Computed values

cubic magnesium telluride (MgTe) [F-43m], uniaxial strain ∥ [001]: +1.6%
functional: r²SCAN
remark: without LO-TO splitting
highest zone-center phonon frequency: 240 cm-1
experimental value: unstrained MgTe (phase not stated): zone-centre TO phonon 235 cm⁻¹ (300 K, Raman spectroscopy)

tetragonal Cu₄Rh₂La [I4/mmm]
functional: PBEsol+DMFT
largest lasting moment of a d shell in the paramagnet: 0.197 μB
largest instantaneous moment of a d shell: 1.198 μB
mass enhancement of the quasiparticles: 1.208

triclinic Ta₃Sn₂SbO₁₂ [P1]
functional: MACE-MPA-0 (machine-learned potential)
formation energy: -2.41 eV/atom

rhombohedral CuRb₂Cs₃Sb₂ [R-3m], [0001]–[11-20] shear strain: +1.5%
functional: GGA-PBEsol
energy relative to the unstrained cell: 0.123 meV/atom
shear stress: 0.066 GPa

rhombohedral zinc oxide (ZnO) [R3m]
functional: GGA-PBEsol
volume: 11.8 Å³/atom
experimental value: ZnO (P63mc): volume 11.80 Å³/atom (diffraction)

InAl4P5 [Imm2], +6.75% shear strain between [100] and [001]
functional: GGA-PBEsol
energy relative to the unstrained cell: 16.84 meV/atom
shear stress: 3.749 GPa

orthorhombic Ba₄P₂O [Cmce], (001)-plane biaxial strain: +1%, cell clamped out of plane
functional: optB88-vdW
energy relative to the unstrained cell: 1.919 meV/atom
mean in-plane stress, positive in tension: 0.925 GPa

VRuCoSi3 [R3m], -2% biaxial strain in the (0001) plane
functional: r²SCAN
density of states within about 0.2 eV of the Fermi level: 0.510 states/eV per atom
energy relative to the unstrained cell: 11.63 meV/atom
mean in-plane stress, positive in tension: -6.933 GPa

ringwoodite (magnesium orthosilicate)
functional: DFT-LDA
mean electronic relative permittivity: 3.031
long-wavelength refractive index (mean over directions): 1.741
birefringence (extraordinary less ordinary index): 0.000
experimental value: Mg2SiO4 (forsterite, Pnma): size of the birefringence 0.035 (at 589 nm); Mg2SiO4 (olivine): refractive index 1.651 (at 589 nm, mean index)

orthorhombic Zn₃SSeTe [Imm2]
functional: r²SCAN
lowest optical phonon at the zone centre (negative if imaginary): 59.03 cm⁻¹
mean lattice thermal conductivity at 300 K: 12.12 W/(m K)
mean lattice thermal conductivity at 300 K with a single isotope of each element: 12.63 W/(m K)

orthorhombic Al₅WTi₂ [Pmmm]
functional: HSE
formation energy: -0.34 eV/atom

ZrCoGa5 [P4/mmm]
functional: HSE
density of states within about 0.2 eV of the Fermi level: 0.296 states/eV per atom

orthorhombic cadmium stannate, (100)-plane biaxial strain: +2.4%, cell clamped out of plane
functional: MACE-MPA-0 (machine-learned potential)
energy relative to the unstrained cell: 13.15 meV/atom
mean in-plane stress, positive in tension: 6.270 GPa

rhombohedral TlRbSe [R3m], in the RbTlS lattice
functional: r2SCAN+D3(BJ)-ATM
static dielectric constant: 8.9

rhombohedral CoCaF₆ [R-3m], in the BaCoF₆ lattice
functional: GGA-PBEsol
calculated band gap: 0.00 eV

RuRh2Zn [Cmmm]
functional: GGA-PBEsol
remark: without LO-TO splitting
highest zone-center phonon frequency: 248 cm-1